* trigonal PtSeTe [P-3m1], bismuth substituting for tellurium (Bi_Te), Bi doping level: 25%: r2SCAN+D3(BJ) a-axis length 3.910 Å, c lattice constant 10.34 Å, mean dopant–neighbour distance over the 3 closest atoms 2.717 Å, relative change in mean atomic volume 0.030 %
* trigonal SnPt4Se10 [P-3m1]: HISS density of states within about 0.4 eV of the Fermi energy 0.050 states/eV per atom
* rhombohedral RbYTlInI6 [R3]: r²SCAN bulk elastic modulus 12 GPa
* (100)-oriented orthorhombic BeZn2Te3 surface [Imm2], 4.2 Å thick: MS0 ionization potential 5.62 eV
* Zr2Ta2MoC5 [C2/m]: PBEsol a-axis length 5.515 Å, lattice constant b 3.184 Å, c lattice constant 13.09 Å
* orthorhombic Nb3GaC [Cmcm]: r2SCAN+SOC density of states within about 0.4 eV of the Fermi energy 0.417 states/eV per atom
* monoclinic Cd2MnNbO6 [C2]: MACE-MPA-0 (machine-learned potential) (remark: not the ground state) Voigt–Reuss–Hill shear modulus 51.72 GPa, E_VRH 135.0 GPa, maximum phonon frequency at Γ (simulation cell) 704.7 cm^-1, Poisson's ratio (Hill) 0.305, longitudinal sound speed in the polycrystalline material 5.421 km/s, transverse sound velocity vt of the polycrystalline aggregate 2.871 km/s
* Si7C [I-42m]: GFN1-xTB (tight binding) calculated largest spacing between adjacent energy levels near the Fermi level 0.565 eV, calculated ε(lowest unoccupied) − ε(highest occupied) 0.565 eV
* hexagonal tungsten disilicide, scandium substituting for tungsten (Sc_W), sublattice concentration 1/9: PBEsol substitution energy -0.52 eV
* Pt2PdAl [P4/mbm], neutral Pd-on-Al antisite, 32-atom cell, from the pure elements: r²SCAN formation energy 3.27 eV
* wurtz-stannite Cu2CdSiS4, titanium substituting for cadmium (Ti_Cd), sublattice concentration 1/4: MACE-MPA-0 (machine-learned potential) substitution energy -0.70 eV
* (010)-oriented orthorhombic ordered CdSe0.5Te0.5 surface [Pmc21], 7.7 Å thick: bond-order (force field) surface energy 0.53 J/m2
* BaAgF5 [P-1], (100) surface, 8.3 Å film: r²SCAN average nearest-neighbor distance 2.086 Å, z_max − z_min of the slab's atomic positions 8.200 Å, shortest nearest-neighbor distance 1.911 Å
* monoclinic BaPtAs2O8 [C2/m], tin substituting for arsenic (Sn_As), sublattice concentration 1/6: PBEsol (remark: doubtful: two programs disagree under PBEsol) substitution energy 1.48 eV
* rhombohedral Zr3NbN4 [R-3m]: r²SCAN density of states within about 0.2 eV of the Fermi energy 0.365 states/eV per atom
* tetragonal Zr4CN3 [P4/mmm], sulfur substituting for carbon (S_C), sublattice concentration 1/4: r2SCAN+D3(BJ) density of states within about 0.4 eV of the Fermi energy 0.295 states/eV per atom
* tetragonal La5CoSn [P4/mmm], gold substituting for cobalt (Au_Co), sublattice concentration 1/4: HISS density of states within about 0.4 eV of the Fermi energy 0.881 states/eV per atom
* 2H-tantalum disulfide: LDA density of states within about 0.4 eV of the Fermi energy 0.649 states/eV per atom
* FeSi-type OsSi [P213]: TM atomic volume 13.2 A^3/atom; vs measured: volume = 13.22 Å³/atom (diffraction)
* monoclinic Mg2Zn3S4Se [Cm]: HSE06 calculated largest spacing between adjacent energy levels near the Fermi level 3.211 eV, calculated ε(lowest unoccupied) − ε(highest occupied) 3.211 eV
* trigonal Zr3Pt2AuAl3 [P31m], iron substituting for platinum (Fe_Pt), sublattice concentration 1/6: HSE06 substitution energy 3.56 eV
* (100)-oriented orthorhombic KCO2H surface [Cmcm], 11.7 Å thick: MACE-MPA-0+D3(BJ) (machine-learned potential) surface energy 0.38 J/m2
* PuIr2Si2 [P4/nmm], (100) surface, 8.2 Å film: rVV10 (remark: not the ground state) net magnetization 1.03 Bohr magnetons per atom
* (110)-oriented tetragonal V2RhPd2 surface [I4/mmm], 3.8 Å thick: PBEsol surface energy 2.46 J/m2
* (10-10)-oriented hexagonal Hf3PtAl3Ge2 surface [P-62m], 17.6 Å thick: r²SCAN WF 3.68 eV
* (010)-oriented monoclinic IrPdSi2 surface [P21/m], 5.3 Å thick: PBEsol surface energy 2.00 J/m2
* trirutile nickel tantalate, carbon substituting for nickel (C_Ni), sublattice concentration 1/4: PBEsol calculated largest spacing between adjacent energy levels near the Fermi level 0.918 eV, calculated ε(lowest unoccupied) − ε(highest occupied) 0.918 eV
* orthorhombic YTaN2O [Pmc21]: PBEsol (remark: doubtful) average electron effective mass 1.02 m_e
* (11-20)-oriented rhombohedral ordered Rb0.8K0.2H surface [R-3m], 8.3 Å thick: LDA ionization potential 3.44 eV
* Y3Pt2Ni, (110) slab, around 12 Å thick, {110} surface in the parent cubic setting, substitutional Au on the outermost Pt sites: HSE06 calculated bandgap energy 0.00 eV
* tetragonal La2Zn2AsSbO2 [P4mm]: r²SCAN a-axis length 4.158 Å, c lattice constant 9.366 Å
* MgZnHg4Se6 [Cm]: HSE06 formation energy from the elements -0.58 eV atom⁻¹